DFT results

In$_{6}$LiZr (space group P4/mmm, no. 123), (201)-oriented surface | r²SCAN | work function φ: 4.06 eV
chalcopyrite As$_{2}$MgSn | r²SCAN | high-frequency dielectric constant ε$_{∞}$ (r2SCAN): 9.63
La2CdGe3 (space group Fmmm) | r²SCAN | bulk modulus K under hydrostatic loading: 66 GPa | highest Γ-point phonon frequency without LO–TO splitting: 232 cm-1
CCo$_{12}$Fe$_{5}$Sm$_{2}$ (space group C2/m, no. 12) | r²SCAN+DMFT at 600 K with a fixed double counting | relative change in ρ at one-tenth of the assumed scattering rate: 7 % | thermoelectric power factor S²σ of the paramagnetic phase at 600 K from DMFT: 0.0 μW/(cm K²) | κ$_{el}$ (DMFT, PM phase, T = 600 K): 15.2 W/m·K
Hf3P (space group P42/n), (110) surface | r²SCAN | E$_{surf}$: 2.03 J/m2
Ruddlesden-Popper Ba2SnO4 (space group I4/mmm) | HSE06, with a core hole and no reference | average O 1s binding energy (HSE06, core hole): 526.15 eV
CaGa2Se4 (space group Fddd) | r²SCANh | average volume per atom: 25.4 Å³ per atom [experiment: volume = 25.00 Å³/atom (diffraction)]
indium monoselenide (InSe) (space group I4/mmm, no. 139), start: HSE06 | GW (G0W0 from HSE06) | calculated E$_{gap}$: 0.24 eV [experiment: InSe (phase not stated): band gap = 1.32 eV (0 K)]
Mg2NbN3 (space group C2/m) | HSEsol | magnetic moment: 0.00 μ_B/atom
zirconium thallium nitride Zr3TlN (space group Cmcm) | r²SCAN | magnetic moment: 0.00 μ_B/atom
Pt$_{2}$Si$_{3}$ (space group P6$_{3}$/mmc, no. 194) | r²SCAN | rms Fermi velocity: 9.49 10⁵ m/s | plasma frequency along the a axis: 6.52 eV | b-axis plasma energy ħω_p: 6.52 eV | Drude plasma frequency for E ∥ c: 4.81 eV
Cd$_{2}$MgTe$_{3}$ (space group Cc, no. 9), gap: G0W0, wavelength: 248, thickness: 500 | r²SCAN with independent particles and G0W0's gap | polarization anisotropy of the absorption onset: 0.02 eV | linear absorption coefficient at a wavelength of 248 nm: 56.82 per μm | theoretical maximum solar cell efficiency for a film 500 nm thick: 12.6 % | ion-clamped dielectric constant within the independent-particle approximation (IPA): 5.98
tuite (tricalcium phosphate) | a fit to the RPA's screening (on r²SCAN's bands) | inverse screening radius: 1.50 Å⁻¹
O$_{6}$Sc$_{3}$Y (space group Ia-3, no. 206) | HSE | calculated lowest direct bandgap: 5.48 eV | calculated band gap including spin-orbit coupling: 5.43 eV | calculated density: 4.22 g/cm³ | energy relative to competing phases: 33 meV atom⁻¹
Lu2HgO4 (space group P-3m1), temperature: 300 | Boltzmann equation in the hybrid HSE06 | average lattice thermal conductivity at room temperature from the Boltzmann transport equation (HSE06): 5.44 W/m·K | κ$_{L}$ along the lowest-κ$_{L}$ direction (HSE06, 300 K): 5.32 W/m·K | lattice thermal conductivity anisotropy ratio κ$_{max}$/κ$_{min}$ at room temperature (BTE, HSE06): 1.07 | HSE06 mean relative line width of the phonon modes at room temperature from the Peierls-Boltzmann equation: 2.50 % | wave-like tunneling fraction of κ$_{L}$ at room temperature from the Boltzmann transport equation with HSE06: 3.00 %
ordered Mg$_{0.75}$Cd$_{0.25}$Te (space group P-4m2, no. 115) | r²SCAN+rVV10, quasi-harmonic to first order | r²SCAN mean coefficient of linear thermal expansion (CLTE) between 300 and 1000 K: 5.4 ×10⁻⁶ K⁻¹ | r2SCAN thermal pressure coefficient at room temperature: 0.57 MPa/K | Grüneisen γ (300 K, r²SCAN): 0.49 | average linear CTE at room temperature (r2SCAN): 4.9 ×10⁻⁶ K⁻¹
Co$_{2}$Ge$_{2}$Y (space group I4/mmm, no. 139) | r²SCAN+rVV10 | average C$_{abs}$/V of a small sphere in water (λ = 400–700 nm): 17.0 μm² per μm³
DyZn$_{5}$ (space group P6/mmm, no. 191) | r²SCAN, for the best-conducting or the mean polarisation (remark: above a zero of ε1 at 1.12 eV that is too damped to count) | lowest plasmon energy (best-conducting or mean polarization): 11.87 eV
ordered Hf$_{0.375}$Zr$_{0.625}$N (space group P-6m2, no. 187) | r²SCAN | modulus of rigidity (G): 174 GPa | modulus of elasticity in tension: 429 GPa
β-magnesium silicide, temperature: 300 | HSE | highest principal lattice thermal conductivity at room temperature from the Peierls–Boltzmann equation with the HSE06 hybrid functional: 11.63 W/m·K | orientation-averaged phonon thermal conductivity at room temperature excluding phonon-isotope scattering (BTE with the HSE06 hybrid functional): 12.48 W/m·K | four-phonon scattering fraction for heat-carrying phonons at room temperature (BTE, HSE06): 7.9 % | mean free path above which phonons carry half of the heat at room temperature (Boltzmann transport, HSE06): 26.4 nm | lattice contribution to the a-axis thermal conductivity at room temperature (HSE06 + BTE): 11.63 W/m·K | phononic thermal conductivity κ$_{ph}$ parallel to the crystallographic b axis at room temperature from the BTE at the HSE06 level: 11.63 W/m·K [experiment: thermal conductivity = 7.9 W/(m K) (300 K)]
holmium oxysulfate (Ho$_{2}$O$_{2}$(SO$_{4}$)) (space group C2/c, no. 15) | r²SCAN+rVV10 | E$_{form}$: -3.04 eV per atom
SbSe$_{2}$ (space group C2/m, no. 12) | r²SCAN | modulus of rigidity (G): 10 GPa | modulus of elasticity in tension: 27 GPa
As$_{5}$Sc$_{6}$Te (space group C2/m, no. 12) | GGA-PBEsol | incompressibility: 89 GPa
Cd$_{3}$Ti$_{4}$ (space group I4/mmm, no. 139) | r²SCAN (remark: the magnetic order is undecided) | largest atomic magnetic moment: 0.98 μB | saturation magnetization: 0.22 T | magnitude of the spin polarisation P at the Fermi energy: 29 % | energy gain of the FM state over the most stable alternative spin configuration: 1 meV per magnetic atom
ScSi$_{2}$Zr$_{2}$ (space group P4/mbm, no. 127) | r²SCAN | calculated density: 5.01 g/cm³ | energy relative to competing phases: 21 meV atom⁻¹ | E$_{coh}$: 5.82 eV per atom | D(E$_{F}$): 0.66 per eV per atom
AgNY$_{3}$ (space group Imma, no. 74) | HSE | mean free path above which phonons carry half of the heat at room temperature (Boltzmann transport, HSE06): 9.8 nm | four-phonon scattering fraction for heat-carrying phonons at room temperature (BTE, HSE06): 9.5 %
AlB$_{4}$Fe$_{2}$V (space group Pmmm, no. 47), (103)-oriented surface | r²SCAN | work function φ: 4.63 eV
HfNb$_{5}$ (space group Cmmm, no. 65), (131)-oriented surface | r²SCAN | work function φ: 4.51 eV
half-Heusler zirconium nickel tin (space group F-43m, no. 216) | Boltzmann equation in r²SCAN | off-diagonal fraction κ$_{OD}$/κ$_{L}$ at room temperature (BTE, r2SCAN): 0.68 % | lattice thermal conductivity anisotropy ratio κ$_{max}$/κ$_{min}$ at room temperature (BTE, r2SCAN): 1.00 | minimum principal component of κ$_{ph}$(300 K) from the BTE at the r²SCAN level: 17.87 W/m·K | average phonon linewidth-to-frequency ratio at room temperature from the Boltzmann transport equation with r2SCAN: 0.53 % | mean phonon thermal conductivity at room temperature calculated with the r2SCAN functional: 17.9 W/m·K [experiment: thermal conductivity = 11.14 W/(m K) (half-Heusler, 298 K)]
AlCu$_{2}$InS$_{4}$ (space group I-4, no. 82) | strained cells' levels (r²SCAN, without spin-orbit coupling) | electron deformation potential: 5.3 eV
Ta3In (space group P4/mmm) | r²SCAN | E$_{p}$,mid/E$_{p}$,max of the three principal plasma energies: 1 | solar-weighted absorptance of a planar surface: 44 % | light transmittance τ$_{v}$ of a layer of thickness 10 nm under daylight illumination: 22 % | quasi-static Q$_{LSPR}$ (−ε$_{1}$/ε$_{2}$) at 633 nm: 0.00 | optical reflectivity at a wavelength of 633 nm: 54 % | absolute reflectance anisotropy between polarizations at 633 nm: 6 points
CaMgSb2 (space group Pnma) | r²SCAN | magnetic moment: 0.00 μ_B/atom